Computed values

[r2SCAN] Ti2Ta (space group Fd-3m, No. 227): magnetic moment = 0.69 μ_B/atom
[r2SCAN] Ni2Co3Fe3 (space group Fmmm, No. 69) (remark: doubtful: it relaxed to a cell whose proportions differ from the given one's by over 8%): magnetic moment = 1.99 μ_B/atom
[MVS] CrSbF6 (space group R-3, No. 148): magnetic moment = 0.38 μ_B/atom
[mBEEF] AlNiFeTi (space group F-43m, No. 216) (remark: doubtful): magnetic moment = 0.25 μ_B/atom
[LDA] Pt3Co3ReMn2V3 (space group P-1, No. 2): magnetic moment = 0.25 μ_B/atom
[PBEsol] Ag5CrP (space group P4/mmm, No. 123) (remark: not the ground state): magnetic moment = 0.64 μ_B/atom
[PBEsol] GaRhU (space group P-62m, No. 189): magnetic moment = 0.58 μ_B/atom; vs observed: saturation moment per atom 0.39 μB (1.8 K, spontaneous magnetisation along c)
[vdW-DF-cx] BaMnBi2O8 (space group C2/m): magnetic moment = 0.25 μ_B/atom
[SCAN] Mo2Ag2CoAl3 (space group P4mm): magnetic moment = 0.30 μ_B/atom
[r2SCAN+SOC] UAs2 (space group Pnma, No. 62), +3.6% biaxial strain in the (100) plane: magnetic moment = 0.64 μ_B/atom
[vdW-DF2] Fe2CrSi3 (space group Cmmm, No. 65): magnetic moment = 0.77 μ_B/atom
[TASK] Ni3Cu3V2 (space group Pmmm, No. 47): magnetic moment = 0.66 μ_B/atom
[HSE06] ordered FeCoSi0.25Ge0.75 (space group Cm, No. 8): magnetic moment = 1.31 μ_B/atom
[GAM] CuCoRu6 (space group Pm-3, No. 200), on the lattice of Ru6CoAg (remark: doubtful): magnetic moment = 0.72 μ_B/atom
[r2SCAN] Al3Ag4Co (space group Pm, No. 6), on the lattice of CoAg4Cu3: magnetic moment = 0.00 μ_B/atom
[r2SCAN] Pd3Co (space group Cmmm, No. 65): magnetic moment = 0.78 μ_B/atom; vs observed: Pd3Co (phase not stated): saturation moment per atom 0.85 μB (extrapolated to 0 K and infinite field, magnetic induction)
[HISS] TaIrCo4 (space group F-43m), +1.5% biaxial strain in the (001) plane: magnetic moment = 1.27 μ_B/atom
[PBEsol] Ir3PuB2 (space group P6/mmm, No. 191): magnetic moment = 0.86 μ_B/atom
[optPBE-vdW] Ni4PdCo2Fe (space group P-4m2, No. 115): magnetic moment = 1.10 μ_B/atom
[MN15-L] Ru2ScLaO6 (space group R3, No. 146): magnetic moment = 0.20 μ_B/atom
[PBEsol] RbIrSbO6 (space group P312), +1.8% shear strain between [11-20] and [0001]: magnetic moment = 0.17 μ_B/atom
[r2SCAN] Co4Fe3Si (space group Cmmm, No. 65): magnetic moment = 1.94 μ_B/atom
[HSE06] Cd3MnS3Se (space group Amm2), +2% biaxial strain in the (001) plane: magnetic moment = 0.62 μ_B/atom
[HSE06] ZnRuLaSr3O8 (space group Amm2, No. 38), +1.6% biaxial strain in the (100) plane, other dimensions held: magnetic moment = 0.21 μ_B/atom